- rhombohedral CuHfNS(11-20) surface (R-3m, #166), 5.4 Å thick film: r²SCAN+D3(BJ)-ATM ionization energy 4.94 eV
- hollandite-type KCr4O8, neutral N in an interstitial position (N_{i}), pure-element reservoirs, 26-atom supercell: r²SCAN formation energy 4.02 eV
- tetragonal KLaNb2O6(100) surface (I-42m, #121), 11.3 Å thick film: MACE-MPA-0 (machine-learned potential) surface energy 0.70 J/m²
- orthorhombic Bi2Fe4O9 (Pbam, #55), substitutional Mg on the Bi site (Mg_{Bi}), on 1 of 4 sublattice sites: PBEsol+DMFT (remark: not the ground state) largest lasting moment of a d shell in the paramagnet 4.622 μB, largest instantaneous moment of a d shell 4.659 μB
- tetragonal RbO8 (P4/mmm, #123), neutral Rb self-interstitial (Rb_{i}), 36-atom supercell: r²SCAN density of states within about 0.4 eV of the Fermi level 0.444 states/eV per atom
- T′-phase lanthanum cuprate, substitutional Cl on the O site (Cl_{O}) (4-fold site), on 1 of 20 sublattice sites: GGA-PBEsol density of states within about 0.4 eV of the Fermi level 0.106 states/eV per atom
- triclinic CuGeF6 (P-1, #2), neutral Cu-on-Ge antisite defect (Cu_{Ge}), pure-element reservoirs, 32-atom supercell: r²SCAN+D3(BJ)-ATM formation energy 5.93 eV
- monoclinic Ta3Mo (P21/m, #11): r²SCAN+D3(BJ)+SOC (remark: doubtful: it includes the strain energy of another functional's geometry) formation energy -0.11 eV per atom
- rhombohedral ordered Mg0.2Cd0.8S(11-20) surface (R3m, #160), 4.1 Å thick film: HSE calculated band gap 3.34 eV
- alpha-OsP4 (P21/c): MVS calculated band gap 1.00 eV; vs expt.: band gap = 0.4 eV (r, CdP4 type, powder, 300 to 500 K, thermal gap, twice the resistivity activation energy, resistivity vs temperature)
- cubic magnesium oxide (Fm-3m, #225): vdW-DF2 volume 9.8 Å³ per atom; vs expt.: volume = 9.34 Å³/atom (296 K, diffraction)
- trigonal Sc2Au3In (P-3m1, #164), neutral In-on-Sc antisite defect (In_{Sc}) (next to 8 Au, 3 In and 3 Sc), pure-element reservoirs, 36-atom supercell: GGA-PBEsol formation energy 1.62 eV
- rhombohedral In2GaAs3 (R3, #146), substitutional Sn on the In site (Sn_{In}) (site 2 of 2), on 1 of 8 sublattice sites: r²SCAN+D3(BJ)-ATM+SOC (remark: doubtful: it includes the strain energy of another functional's geometry) substitution energy 1.21 eV
- rhombohedral Zr2WVC4(11-20) surface (R3m, #160), 4.7 Å thick film: GGA-PBEsol work function 3.86 eV
- trigonal Hf8C3N3S2 (P-3m1, #164), neutral vacancy on the N sublattice (V_{N}) (site 2 of 2), pure-element reservoirs, 48-atom supercell: HSE (remark: doubtful: it includes the strain energy of another functional's geometry) formation energy 3.28 eV
- orthorhombic Th2Tl2Au2SeS5 (Amm2, #38): r²SCAN hole mass (harmonic mean over directions) 0.806 m_e, median energy of the optical transitions 4.855 eV
- ZrAgAl, (001) film, about 11 Å thick (on the ordered crystal's own axes), with Au for the outermost Ag: HSE work function 3.95 eV
- InGa5Sb6 (R3), As substituting for Sb (site 4 of 4), 1 in 24: GGA-PBEsol calculated gap between filled and empty levels 0.000 eV
- rhombohedral Ga5Al2N7 (R3m, #160): PBEsol+D3(BJ) calculated widest gap near the Fermi level 2.196 eV, calculated gap between filled and empty levels 2.196 eV
- rhombohedral FeGa (R-3m, #166), substitutional Mg on the Fe site (Mg_{Fe}) (site 1 of 3), on 1 of 13 sublattice sites: r²SCAN substitution energy 1.55 eV
- tetragonal TiWCo3Al3 (P-4m2, #115), neutral W-on-Co antisite defect (W_{Co}) (next to 4 Al, 4 Co and 4 W), pure-element reservoirs, 32-atom supercell: GGA-PBEsol (remark: doubtful) formation energy 0.39 eV
- monoclinic NaTl3Cu4Te2O12 (C2/m, #12), substitutional Ag on the Cu site (Ag_{Cu}), on 1 of 8 sublattice sites: GGA-PBEsol (remark: not the ground state) largest spin moment on one atom 0.575 μB
- rock salt indium monotelluride: SG4 density of states within about 0.4 eV of the Fermi level 0.430 states/eV per atom
- tetragonal Mg5Zr4(110) surface (I4/mmm, #139), 13.9 Å thick film: rMS-RPBEl work function 3.51 eV
- tetragonal MgRh2In (P4/mmm, #123), neutral In-on-Rh antisite defect (In_{Rh}), pure-element reservoirs, 32-atom supercell: HSE (remark: doubtful: it includes the strain energy of another functional's geometry) formation energy 1.37 eV
- CrTiTaC3 (Cm), Mn substituting for Cr (site 2 of 2), 1 in 4: HSE (remark: doubtful: the cell isn't fully relaxed) substitution energy 0.81 eV
- monoclinic W9NiSi6 (C2, #5), neutral Si-on-W antisite defect (Si_{W}) (15-fold site), pure-element reservoirs, 32-atom supercell: optPBE-vdW (remark: doubtful: it includes the strain energy of another functional's geometry) formation energy 1.29 eV
- AgAl7 (Fm-3m), Zn substituting for Al (next to 2 Ag and 10 Al), 1 in 28: HSE substitution energy 0.13 eV
- cubic Cs2KMoF6 (Fm-3m, #225), substitutional Ba on the Cs site (Ba_{Cs}), on 1 of 6 sublattice sites: r²SCAN+D3(BJ)-ATM calculated widest gap near the Fermi level 1.715 eV, calculated gap between filled and empty levels 0.000 eV
- monoclinic HfTiGe2O8 (Pm, #6), substitutional N on the O site (N_{O}) (site 7 of 8), on 1 of 32 sublattice sites: GGA-PBEsol calculated widest gap near the Fermi level 1.020 eV, calculated gap between filled and empty levels 1.020 eV
- monoclinic RbAgInCl6(100) surface (C2, #5), 6.9 Å thick film: LDA calculated band gap 0.00 eV
- orthorhombic Pt3Cu5 (Cmmm, #65), neutral vacancy on the Pt sublattice (V_{Pt}) (next to 10 Cu and 2 Pt), 32-atom supercell: r²SCAN density of states within about 0.4 eV of the Fermi level 0.601 states/eV per atom